Calculated properties

Al3GaSnAs2Se in Cm was studied in PET-MAD-S 1.6 (machine-learned potential), where its formation energy equals -0.40 eV atom⁻¹.
Within PBEsol, TiNi₅Al₄ in P4/mmm is found to have a formation energy of -0.62 eV atom⁻¹.
Within HSE06, RbCdYF₆ in P312 is found to have a formation energy of -3.32 eV atom⁻¹.
Within PBEsol, LiAgGa₂Se₄ in I4̄2m is found to have a formation energy of -0.63 eV atom⁻¹.
Y₂PtAg in Amm2 was studied in r2SCAN+SOC, where its formation energy equals -0.83 eV atom⁻¹.
Within LDA, Cu₂CdSnS₂Te₂ in C2 (remark: doubtful: it includes the strain energy of another functional's geometry) is found to have a formation energy of -0.31 eV atom⁻¹.
SrAgAl₆ in P4/mmm was studied in r2SCAN+SOC, where its formation energy equals -0.18 eV atom⁻¹.
TaWRu4Rh2 in P4/mmm was studied in PBEsol, where its formation energy equals -0.24 eV atom⁻¹.
Ga₅P₂As₃ in R3m was studied in optB88-vdW (remark: doubtful: it includes the strain energy of another functional's geometry), where its formation energy equals -0.36 eV atom⁻¹.
Within AM05, MgSc3Ru2 in P4/mmm is found to have a formation energy of -0.41 eV atom⁻¹.
Within OFR2, Cu3In4 in R-3m (remark: doubtful: it includes the strain energy of another functional's geometry) is found to have a formation energy of 0.05 eV atom⁻¹.
Within MACE-MPA-0 (machine-learned potential), ZrNi₅ in Cmmm is found to have a formation energy of -0.25 eV atom⁻¹. In experiments on ZrNi5 (F-43m), the formation enthalpy is -210 kJ/mol.